{"compound": "AsGa4In2P5", "space_group": "Cm, #8", "system": "uniaxially strained by -3.6% along [100], zero transverse strain", "method": "HSE06@PBE", "calculated E_g (direct) [eV]": 1.612}
{"compound": "AlAs4In3", "space_group": "P-43m, #215", "system": "+3% shear, axes [110] and [001]", "method": "LAK", "calculated E_g (direct) [eV]": 0.809}
{"compound": "Bi3S2Sb3SeTe6", "system": "isolated sheet, biaxial in-plane strain ε = +1.6%", "method": "HSE06@PBE", "calculated E_g (direct) [eV]": 1.445}
{"compound": "Ga3InSSe3", "space_group": "P3m1, #156", "system": "under an applied pressure of 2 GPa", "method": "HSE06@PBE", "calculated E_g (direct) [eV]": 1.433}
{"compound": "Au3KS2", "space_group": "C2/m, #12", "method": "HSE06@PBE", "calculated E_g (direct) [eV]": 2.213}
{"compound": "LiPSe2", "space_group": "Cc, #9", "system": "+2.4% (100) biaxial strain", "method": "GW (G₀W₀@PBE)", "calculated E_g (direct) [eV]": 1.937}
{"compound": "tetragonal BaO3Ti", "system": "uniaxially strained by +1% along [100]", "method": "GW (G₀W₀@PBE)", "calculated E_g (direct) [eV]": 3.639, "experiment": "unstrained BaO3Ti (tetragonal, P4mm): smallest direct gap = 3.05 eV (single crystal, 298 K, from k^2 extrapolation, optical absorption edge)"}
{"compound": "B1 AlN", "method": "MS2", "calculated E_g (direct) [eV]": 6.194, "experiment": "AlN (F-43m): smallest direct gap = 5.93 eV (film, spectroscopic ellipsometry)"}
{"compound": "GeS", "system": "isolated sheet", "method": "r²SCAN", "calculated E_g (direct) [eV]": 1.751}
{"compound": "AlN6Sc5", "space_group": "Cm, #8", "method": "HSE06", "calculated E_g (direct) [eV]": 2.759}
{"compound": "Ba2HfO4", "space_group": "I4/mmm, #139", "method": "optB88-vdW", "calculated E_g (direct) [eV]": 3.744}
{"compound": "S3TeW2", "space_group": "Pmc2_1, #26", "system": "uniaxially strained by -2.4% along [100]", "method": "PBE", "calculated E_g (direct) [eV]": 1.157}